Simulation summary

Crystal, Space group, Case, measured, Method, Remark, Result
Pb2Li4S5O, Cm, keeping the Li4Ge2S5O lattice, -, HSE06 hybrid DFT, -, computed band gap 1.2 eV
SnNbSe4, -, "2D slab, biaxially strained in plane by +2%", -, r2SCAN meta-GGA, -, mean distance to the nearest neighbour 2.640 Å; height between the outermost atoms 3.035 Å; shortest distance from Sn to its first shell of neighbours 2.748 Å; longest distance from Sn to its first shell of neighbours 2.803 Å
WN, Pnma, -, -, SG4, -, computed band gap 0.0 eV
HfTiO4, P-421m, -0.5% biaxial strain in the (001) plane, "unstrained HfTiO4 (Pbcn): static permittivity 33.3 (ceramic, quenched (high) form)", DFT (PBEsol), -, static dielectric constant 108
zinc blende SiSn, -, biaxially strained by -0.75% in the (111) plane, -, DFT (PBEsol), -, volume 27 Å³ per atom
AlAuSr2, Amm2, -, -, HSE06 hybrid DFT, -, formation energy -0.5 eV per atom
ZnTa, P4/nmm, -, -, PET-OMat-S (machine-learned potential), -, lowest optical phonon at the zone centre (negative if imaginary) 113.3 cm⁻¹
NbCoNiAl, F-43m, -, -, revTPSS, doubtful: the cell isn't fully relaxed, volume 13 Å³ per atom
Gd2NiZn3, Pmm2, +0.75% uniaxial strain along [010], -, DFT (PBEsol), -, longest distance from Ni to its first shell of neighbours 2.508 Å; mean transverse strain -0.297 %
Lu2Ge2O5, P-3m1, -, -, r2SCAN+rVV10, -, onset of strong absorption (10 per μm) 2.483 eV; reflectance at 589 nm 22.34 %; refractive index at 589 nm 2.737; extinction coefficient at 589 nm 0.364; refractive index at 193 nm 1.970; extinction coefficient at 193 nm 1.189
Ga3Al3N4Sb2, P3m1, -, -, r2SCAN meta-GGA, -, volume 16 Å³ per atom
InCs2F5, P4/mmm, -, -, GAM, without LO-TO splitting, highest zone-center phonon frequency 456 cm⁻¹
Al3Mo, P63/mmc, -, Al3Mo (Cm): volume 15.11 Å³/atom (diffraction), MACE-MPA-0 (machine-learned potential), -, volume 15 Å³ per atom
Pb4Se3Te, R3m, -, -, DFT (PBEsol), -, hole mass (harmonic mean over directions) 0.476 m_e
GaAlS2Se, Cmc21, "under biaxial strain of +1.6% in the (010) plane, other dimensions fixed", -, r2SCAN+D3(BJ), -, computed band gap 2.6 eV
CrBiS2, R-3m, -, -, HISS, -, largest spin moment on one atom 2.986 μB